{"compound": "MnNi₂Pd₂Cu₃", "space_group": "P4/mmm", "system": "2 + 2 superlattice", "method": "PET-OMat-S (machine-learned potential)", "remark": "not the ground state", "formation energy [eV/atom]": -0.08}
{"compound": "CaAg₂", "space_group": "P6/mmm", "method": "DFT (r2SCAN)", "formation energy [eV/atom]": -0.25, "expt.": "CaAg2 (Imma): formation enthalpy = -72 kJ/mol (by solution calorimetry)"}
{"compound": "Li₂MnCl₄", "space_group": "Cmmm", "method": "DFT (r2SCAN)", "formation energy [eV/atom]": -1.88}
{"compound": "Pt₂Al", "space_group": "I4/mmm", "method": "vdW-DF-cx", "formation energy [eV/atom]": -0.81, "expt.": "Pt2Al (Pmma): formation enthalpy = -264 kJ/mol, or -0.9121 eV/atom (quoted from the de Boer 1988 and Pretorius 1991 compilations)"}
{"compound": "TiB", "space_group": "Pnma", "method": "DFT (LDA)", "remark": "doubtful: it includes the strain energy of another functional's geometry", "formation energy [eV/atom]": -0.91, "expt.": "formation enthalpy = -160.25 kJ/mol (298 K)"}
{"compound": "Ti4IrCu", "space_group": "P4/mmm", "method": "TM", "remark": "doubtful: it includes the strain energy of another functional's geometry", "formation energy [eV/atom]": -0.38}
{"compound": "ordered Ta₁.₅Nb₁.₅Te", "space_group": "R32", "system": "1 + 1 superlattice", "method": "SCAN", "remark": "doubtful: it includes the strain energy of another functional's geometry", "formation energy [eV/atom]": -0.12}
{"compound": "NiCuSn₄", "space_group": "P4/mmm", "method": "DFT-PBEsol", "formation energy [eV/atom]": -0.12}